According to DFT-PBEsol, Rb₂PtC₂ [P-3m1, no. 164] has a min. optical phonon freq. at Γ (imag. as negative) of 36.79 cm^-1, an orientation-averaged phonon thermal conductivity at 300 K of 6.829 W/(m·K), a lattice contribution to the thermal conductivity normal to the c axis at 300 K of 1.387 W/(m·K), a κ_L,c(300 K) of 17.71 W/(m·K) and a κ_l,avg (300 K, no isotope scattering) of 6.890 W/(m·K).
According to DFT-PBEsol, NaAlGa [P4/nmm, no. 129] has a mean atomic volume of 21.3 Å3/atom.
According to DFT-PBEsol, ordered Sc₀.₅Ga₀.₅N [R-3m, no. 166] (under biaxial strain of -0.5% in the (0001) plane) has a mean atomic volume of 10.2 Å3/atom.
According to PET-OMAD-S (machine-learned potential), delafossite LaCuO₂ has a mean atomic volume of 18.0 Å3/atom. In experiments on it, the volume is 18.10 Å³/atom (diffraction).